Simulation summary

## rutile IrO2
DFT (PBEsol) results
mass density: 11.81 g/cm³
average nearest-neighbour interatomic distance: 1.953 angstrom
length of lattice vector a: 4.472 angstrom
c: 3.154 angstrom
mean bond length between the Ir site and its 6 nearest neighbours: 1.976 angstrom
experimental value: density = 11.66 g/cm³ (tetragonal), a = 4.49, c = 3.14 Å (rutile)

## CaCu5 (space group P6/mmm)
r2SCAN meta-GGA results
volume: 14.8 Å³/atom

## rock-salt NaBr (space group Fm-3m), at 2 GPa
GW (G0W0@PBE) results
calculated band gap Eg: 6.83 eV
experimental value: NaBr (Fm-3m) at ambient pressure: band gap = 7.1 eV

## MoGeSi (space group P4/nmm)
WC results
electronic DOS in a window of about ±0.2 eV centered on the Fermi energy: 0.131 states/eV per atom

## Sc2GaN3 (space group I4/mmm)
DFT (PBEsol) results
lowest q = 0 optical phonon frequency ν_opt (minus sign if imaginary): 68.20 cm-1

## layered LiRhO2, -3% biaxial strain in the (0001) plane, other dimensions held
DFT (PBE) results
strain energy: 19.48 meV atom⁻¹
avg. in-plane stress (+ = tension): -11.08 GPa

## rock salt BaS (space group Fm-3m), +0.5% biaxial strain in the (001) plane
GW (G0W0@PBE) results
calculated band gap Eg: 3.56 eV
experimental value: unstrained BaS (rock salt, Fm-3m): band gap = 3.78 eV (indirect)

## HfNiSi (space group F-43m), at 2 GPa
PET-OMat-S (machine-learned potential) results
remark: without LO-TO splitting
maximum zone-center phonon frequency (no LO-TO splitting): 312 cm-1

## Li4Br3Cl (space group Pm-3m)
TPSS results
remark: doubtful: it includes the strain energy of another functional's geometry
enthalpy of mixing ΔH_mix from the Fm-3m end members LiCl and LiBr: 11.20 meV atom⁻¹

## luzonite-type InGa3P4
LAK results
directionally averaged hole effective mass (harmonic mean): 0.246 m0
enthalpy of mixing ΔH_mix from the F-43m end members InP and GaP: 28.30 meV atom⁻¹

## Rb (space group Im-3m), at 4.5 GPa
DFT (PBE) results
volume: 50.5 Å³/atom
experimental value: Rb (Im-3m) at ambient pressure: volume = 88.14 Å³/atom (77 K, diffraction)

## GaBAs2 (space group R3m)
PBE0@PBE results
calculated lowest direct bandgap: 1.747 eV